Calculated properties

Task: estimate the HSE06 result for Ba2Ni3Ga in Pmm2.
Answer: incompressibility 51 GPa

Q: What does PET-OMat-S+D3(BJ) (machine-learned potential) give for Zr3PtS4Se2Te2 in P1?
A: The Hill shear modulus is 19.51 GPa, the Young's modulus (Voigt–Reuss–Hill average) is 49.01 GPa and the Poisson's ratio (Hill) is 0.256.

Q: What does LDA give for CdCl2 in P3m1?
A: The atomic volume is 23 Å³/atom.
When CdCl2 (R-3m) is measured, the volume is 24.94 Å³/atom (diffraction).

Q: What does r2SCAN give for cubic BaZrO3 in Pm-3m (+1% uniaxial strain along [001]) (remark: without LO-TO splitting)?
A: The ω_max(Γ) is 497 cm-1.
In the lab, unstrained BaZrO3 (cubic perovskite, Pm-3m) shows a highest zone-centre phonon of 516 cm⁻¹ (single crystal, infrared reflectivity with Kramers-Kronig analysis).

Task: estimate the r2SCAN result for InAsO2 in R-3m.
Answer: theoretical density 6.315 g/cm^3, avg. NN distance r_NN 2.125 angstrom, lattice parameter a 3.231 angstrom, cell length c 19.35 angstrom and average nearest-neighbor distance at the 2-coordinate As site 2.108 angstrom

Q: What does r2SCAN+D4 give for SrHOI in P63mc?
A: The atomic volume is 23 Å³/atom.

Q: What does PBEsol give for Ca6SiGeO2 in Fm-3m?
A: The E_form is -1.6 eV atom⁻¹.

Task: estimate the r2SCAN+SOC result for Hf4PtCo in P4/mmm.
Answer: N(E) within ~0.2 eV of E_F 0.656 states/eV per atom, maximum local spin moment 1.401 Bohr magnetons and maximum on-site orbital magnetic moment (absolute value) 0.063 Bohr magnetons

Task: estimate the r2SCAN result for ScPt2In in Fm-3m.
Answer: N(E) within ~0.2 eV of E_F 0.424 states/eV per atom and mean carrier speed at the Fermi energy 7.945 10⁵ m/s

Task: estimate the TASK result for SrF2 in P-62m (on the lattice of BaF2).
Answer: calculated smallest valence-to-conduction band gap at the same k-point 9.230 eV

Task: estimate the PBEsol result for Cs2K2ZnP2 in R-3m (+0.75% biaxial strain in the (11-20) plane).
Answer: total energy per atom referenced to zero strain 0.422 meV per atom and direction-averaged in-plane stress σ_ip (positive for tension) 0.239 GPa

Q: What does PBEsol give for LaYBi2O4Se2 in Amm2?
A: The static dielectric constant κ is 46.

Task: estimate the N12 result for Cu2ZnSnS4 in I-42m (+1.5% uniaxial strain along [100]).
Answer: lowest Γ-point phonon frequency excluding acoustic modes (imaginary reported as negative) 77.80 cm-1

Q: What does r2SCAN give for LiAsN2 in I-42d?
A: The conduction-band effective mass is 0.42 mₑ.

Task: estimate the PBEsol result for Cs2HgPo2 in C2/m.
Answer: calculated smallest valence-to-conduction band gap at the same k-point 1.071 eV

Q: What does PET-MAD-S 1.6 (machine-learned potential) give for PtSO4 in I-4?
A: The Hill shear modulus is 46.43 GPa, the Young's modulus (Voigt–Reuss–Hill average) is 115.5 GPa, the C11 is 262.5 GPa, the C12 is -23.24 GPa, the C13 is 48.05 GPa and the C33 is 74.57 GPa.

Task: estimate the AM05 result for Sr2MgSe3 in P-3m1 (on the lattice of Sr2MgS3).
Answer: calculated smallest valence-to-conduction band gap at the same k-point 2.729 eV

Task: estimate the B3PW91 result for Rb2GeF4Br2 in I4/mmm (+1.5% biaxial strain in the (100) plane).
Answer: calculated E_g 5.6 eV

Q: What does PBEsol give for Pb3Sn2S5 in Immm?
A: The lowest Γ-point phonon frequency excluding acoustic modes (imaginary reported as negative) is -39.62 cm-1.

Q: What does r2SCAN+SOC give for Al3N2As in Cm?
A: The N(E) within ~0.4 eV of E_F is 0.066 states/eV per atom.

Q: What does LDA give for Ti3ReCo2 in P4/mmm?
A: The E_form is -0.5 eV atom⁻¹.

Task: estimate the HSE06+BSE result for LiGaSSe in I212121 (-3% biaxial strain in the (010) plane).
Answer: refractive index at 589 nm including excitonic effects 2.577

Task: estimate the LDA result for ordered Mg0.4Zn0.6S0.8Se0.2 in R3m.
Answer: hole effective mass (harmonic mean over directions) 0.380 mₑ

Task: estimate the r2SCAN result for ordered Cs0.25K0.25Rb0.5LiTe in I4mm (+0.75% biaxial strain in the (001) plane).
Answer: lowest Γ-point phonon frequency excluding acoustic modes (imaginary reported as negative) 52.70 cm-1, average electronic part of the relative permittivity 4.133, isotropically averaged refractive index n(λ → ∞) 2.033 and n_e − n_o -0.074

Q: What does PBEsol give for Sr3ZnN2O in P4/mmm?
A: The conduction-band effective mass is 0.54 mₑ.

Task: estimate the PBEsol+SOC result for Gd2MnFe2 in Immm (at 5 GPa).
Answer: magnetic moment 2.6 μ_B/atom

Q: What does PET-OMat-S (machine-learned potential) give for TiNiPt5 in P4/mmm?
A: The lowest Γ-point phonon frequency excluding acoustic modes (imaginary reported as negative) is 68.41 cm-1.

Task: estimate the r2SCAN result for SrV2O6 in C2/m.
Answer: lattice parameter a 9.292 angstrom, lattice constant b 3.634 angstrom, cell length c 7.394 angstrom, theoretical density 4.026 g/cm^3, avg. NN distance r_NN 1.802 angstrom and angle between the a and c axes of the conventional cell 109.4 degrees

Task: estimate the PET-OMat-S (machine-learned potential) result for Sc3Zr2TiCo6 in Cmmm (+1.2% biaxial strain in the (001) plane).
Answer: total energy per atom referenced to zero strain 2.872 meV per atom and direction-averaged in-plane stress σ_ip (positive for tension) 2.482 GPa

Q: What does MACE-MPA-0 (machine-learned potential) give for Cs2Ag2HfS4 in C222?
A: The Debye temperature from elastic constants is 180.5 K.

Q: What does r2SCAN give for MoAlSi in Fdd2 (on the lattice of TaAlSi)?
A: The dimensionless electron–phonon coupling λ_el-ph is 0.452 and the electron MFP at 300 K is 3.806 nm.

Q: What does r2SCAN give for Cs2BiOF5 in I4mm (remark: without LO-TO splitting)?
A: The ω_max(Γ) is 685 cm-1.